| Compound | Symmetry | Case | Theory | Remark | Result | observed |
|---|---|---|---|---|---|---|
| AsBSi2 | No. 122 | +1% (100) biaxial strain | HSE | without LO-TO splitting | highest Γ-point phonon frequency 758 cm⁻¹ | - |
| AuGeLu | No. 186 | ε_[1-100] = +2%, uniaxial | GGA-PBEsol | - | calculated bandgap 0.00 eV | - |
| ordered Cu4Sn0.5Si0.5 | No. 83 | - | LDA | doubtful | average DOS within approximately ±0.4 eV of the Fermi level 0.261 states/eV per atom | - |
| OY6 | No. 162 | in the Sc6O lattice | HSE12 | - | calculated bandgap 0.00 eV | - |
| ZrAuCu2 | Pmm2 | on the lattice of ZrAuAg2 | HSE | - | calculated bandgap 0.00 eV | - |
| Ti2Ir | I4/mmm | - | GGA-PBEsol | - | Debye temperature from elastic constants 420.3 K | - |
| AuBr3Cs3Rb | No. 38 | - | BEEF-vdW | - | calculated bandgap 3.32 eV | - |
| Ru4GeSi3 | R3 | at 2 GPa | rev-vdW-DF2 | - | calculated bandgap 0.18 eV | - |
| NaPZn | No. 194 | - | HSE | - | heat of formation -0.50 eV/atom | - |
| TiIrPtFe | Pmmm | - | PET-OMat-S (machine-learned potential) | - | volume per atom 14.1 A^3/atom | - |
| rock-salt CdSe | - | - | optB88-vdW | - | average DOS within approximately ±0.2 eV of the Fermi level 0.353 states/eV per atom; mean carrier speed at the Fermi energy 3.876 10⁵ m/s | - |
| LuO4Y | No. 8 | - | GGA-PBEsol | - | volume per atom 12.3 A^3/atom | - |
| Au3Cu | No. 221 | +2% (110) biaxial strain | HSE | - | volume per atom 16.6 A^3/atom | unstrained Au3Cu (Pm-3m): volume = 15.76 Å³/atom (diffraction) |
| Cu2CdSnS2Se2 | C2 | +0.75% biaxial strain in the (001) plane | r2SCAN+rVV10 | - | volume per atom 22.6 A^3/atom | - |
| PdSiSO2 | Pmma | at 4 GPa | HSE | doubtful | calculated lowest direct bandgap 1.524 eV | - |
| CuRu4Ta3 | No. 47 | ε_[001] = +4.5%, uniaxial | r²SCAN | - | volume per atom 15.3 A^3/atom | - |